First-principles data

Compound, Space group, Case, Functional, Remark, Maximum zone-center phonon frequency (no LO-TO splitting) [cm-1], observed
Mg5S3SeTe, Imm2, +4.5% [100]/[010] shear strain, PBEsol, without LO-TO splitting, 371, -
InNiF6, R-3, +1.5% uniaxial strain along [0001], PET-OMat-S (machine-learned potential), without LO-TO splitting, 605, -
ordered Zr0.5Ti0.5Se2, P2/m, "+3% equibiaxial strain in (100), other strain components zero", rVV10, without LO-TO splitting, 247, -
Ti3C2N, P-3m1, on the lattice of Zr3C2N, HSE06, without LO-TO splitting, 536, -
CsPdH3, P63/mmc, -, PBEsol, without LO-TO splitting, 1444, -
CuCd2InSe4, Cm, (010)-plane biaxial strain: -1%, SevenNet-0 (machine-learned potential), without LO-TO splitting, 185, -
Na2GaI3, Immm, -, r2SCAN, without LO-TO splitting, 136, -
Mn2Co, P-3m1, -, SevenNet-l3i5 (machine-learned potential), doubtful; without LO-TO splitting, 310, -
Ag3VTe4, P-43m, +2% biaxial strain in the (110) plane, PET-OMat-S (machine-learned potential), without LO-TO splitting, 256, -
monoclinic ZrO2, P2_1/c, under uniaxial strain of -3.6% in the [010] direction, r2SCAN, without LO-TO splitting, 764, "unstrained ZrO2 (monoclinic, P21/c): highest zone-centre phonon = 753 cm⁻¹ (powder, Raman spectroscopy)"
Mn4Al3Si, P4/mmm, (001)-plane biaxial strain: +2.25%, MACE-MPA-0 (machine-learned potential), without LO-TO splitting, 271, -
Mg2HgSn, Fm-3m, -, BLYP, without LO-TO splitting, 128, -
Sc2GeSb, R-3m, using the Sc2SnSb cell parameters, MACE-MPA-0 (machine-learned potential), without LO-TO splitting, 181, -
TiNbIr6, P4/mmm, -, PET-MAD-S 1.6 (machine-learned potential), without LO-TO splitting, 275, -
ScInAlN3, P-3m1, -, PBEsol, without LO-TO splitting, 694, -
Tl2ThSnS4, P2/m, -, r2SCAN, without LO-TO splitting, 287, -
MgYAlGe2, P3m1, -, HSE03, without LO-TO splitting, 300, -
SeAt, P-1, -, rVV10, without LO-TO splitting, 214, -
Ca2O5I, C2, -, SevenNet-0 (machine-learned potential), without LO-TO splitting, 630, -
HfTiSi, P4/nmm, -, HSE06, without LO-TO splitting, 365, -
Ba2AlTaO6, Fm-3m, at 2 GPa, LDA, without LO-TO splitting, 810, -
La4Ag3Zn, P4/mmm, at a pressure of 2 GPa, r2SCAN, without LO-TO splitting, 124, -
RbVI6, C2/m, -, PBEsol, without LO-TO splitting, 182, -
InGa2P3, Cmc21, -, r2SCAN, without LO-TO splitting, 384, -
TaCu, Cmcm, -, PBEsol, without LO-TO splitting, 254, -
LaHfAu2Ga2, P-6m2, -, PET-OMat-S (machine-learned potential), without LO-TO splitting, 200, -
SnZrI6, R-3, -, HSEsol, without LO-TO splitting, 167, -
Fe4HfSi3, P4/mmm, -, SevenNet-0 (machine-learned potential), without LO-TO splitting, 378, -
As2OSeS, P1, "-2.4% biaxial strain in the (010) plane, other dimensions held", r2SCAN+D3(BJ), without LO-TO splitting, 737, -
K2PdO2, Immm, -, PBEsol, without LO-TO splitting, 516, -
CaMgSbH, P4/nmm, -, r2SCAN, without LO-TO splitting, 811, -
Mg3Hf2TiIr3Ga3, Imm2, "+3.6% equibiaxial strain in (001), other strain components zero", r2SCAN, without LO-TO splitting, 332, -